Within PET-OMAD-S (machine-learned potential), Ga$_3$PAs$_2$ (Imm2) is found to have an energy difference ΔE with respect to the Pmn21 ordered configuration of -1.570 meV per atom.
Within HSE06 hybrid DFT, LiFeNO$_4$ (Pnma) (remark: not the ground state) is found to have a calculated bandgap energy of 3.74 eV.
Within HSE06@PBE, GeSi$_7$ (P$\bar{4}$3m) (+2% uniaxial deformation along [111]) is found to have a calculated minimum direct energy gap of 0.895 eV.
BaTiO3 (Pm-3m) (on the lattice of SrTiO3) was studied in DFT (PBEsol) (remark: doubtful), where its low-frequency dielectric constant equals 276.3. Measurements on unstrained BaTiO3 (cubic, Pm-3m) find a static permittivity of 1610 (448 K, at 1 MHz).
Within DFT (PBE), Hf$_2$TiMoSi$_4$ (Pmmm) is found to have an average DOS within approximately ±0.2 eV of the Fermi level of 0.602 states/eV per atom.
PtPdSi$_2$ (P2$_1$/m) (+2.4% uniaxial deformation along [001]) was studied in DFT (PBEsol), where its lattice parameter along the a axis equals 5.527 Å, its unit-cell parameter b equals 3.511 Å, its c lattice constant equals 6.110 Å, its density equals 10.02 g cm⁻³, its avg. NN distance r$_{NN}$ equals 2.428 Å and its minimum first-shell distance around Pt equals 2.435 Å.
tetragonal zirconium(IV) oxide (+2.4% uniaxial deformation along [001]) was studied in RPBE (remark: without LO-TO splitting), where its top zone-centre optical mode equals 610 cm^-1. In the lab, unstrained ZrO2 (tetragonal, P42/nmc) shows a highest zone-centre phonon of 648 cm⁻¹ (powder, Raman spectroscopy).
Within DFT (PBE), LaTiFe4Si4 (C2/m) (+3% uniaxial strain along [010], other dimensions held) is found to have an average DOS within approximately ±0.2 eV of the Fermi level of 0.903 states/eV per atom, an elastic strain energy of 8.312 meV per atom and a longitudinal stress in uniaxial tension (+) or compression (−) of 6.327 GPa.